Simulation summary

formula  symmetry  case  lab value  theory  remark  electron work function [eV]
monoclinic tin bismuth selenide (Sn5BiSe6)  C2/m  (0 1 0) slab, thickness t = 18.6 Å  -  vdW-DF-C09  -  3.83
trigonal NbTa2CN2(11-20)  P3m1  thickness t = 4.4 Å  -  GGA-PBEsol  -  4.15
Heusler GaCu2Sc(1 1 0)  -  thickness t = 4.3 Å  -  HISS  -  3.75
Zr2TaC2N  P3m1  (11-20) surface, 6.5 Å film  -  r²SCAN  -  3.28
hexagonal Ni-In compound Ni3In(10-10)  P63/mmc  thickness t = 4.6 Å  -  BEEF-vdW  -  4.60
monoclinic TiHfSiGe(0 1 0)  P21/m  thickness t = 5.5 Å  -  GGA-PBEsol  -  3.98
rhombohedral tantalum selenide (TaSe2)  R-3m  two-dimensional structure, 4-layer  TaSe2 (P63/mmc): work function 5.5 eV (film, 4 layers, in-situ ultraviolet photoemission)  LDA+SOC  -  4.98
orthorhombic Pt-Au-Ag compound PtAuAg2(1 1 0)  Pmm2  thickness t = 9.2 Å  -  mBEEF  doubtful: the k-mesh, or the interpolation on it, may be too coarse  5.03
monoclinic Mg-Au-Ag compound Mg2Au3Ag4(0 0 1)  C2/m  thickness t = 8.1 Å  -  r2SCAN+SOC  -  4.68
tetragonal strontium magnesium indium germanide (SrMg2InGe)  I4mm  (1 0 0) slab, thickness t = 9.1 Å  -  DFT-LDA  -  3.58
rhombohedral Mg-Co-Ga compound MgCo4Ga3(11-20)  R-3m  thickness t = 6.1 Å  -  GGA-PBEsol  -  4.63
ScGe2  Cmcm  (100) surface, 7.7 Å film  -  HISS  -  3.25
rhombohedral silver chromium telluride (AgCrTe2)  R-3m  (10-10) slab, thickness t = 4.5 Å  -  WC  -  4.63
Sc-Zr-Co compound Sc3Zr2Co2  -  (001) thin film, roughly 15 angstroms thick, using the ordered phase's crystallographic axes, outermost scandium atoms replaced by yttrium  -  HSE  -  2.54
tetragonal Ag-Al compound AgAl3(1 0 0)  P4/nmm  thickness t = 10.1 Å  -  HSE  -  4.17
orthorhombic Nb-W-Mo compound NbW2Mo3(0 1 0)  Cmmm  thickness t = 9.5 Å  -  mBEEF  -  3.83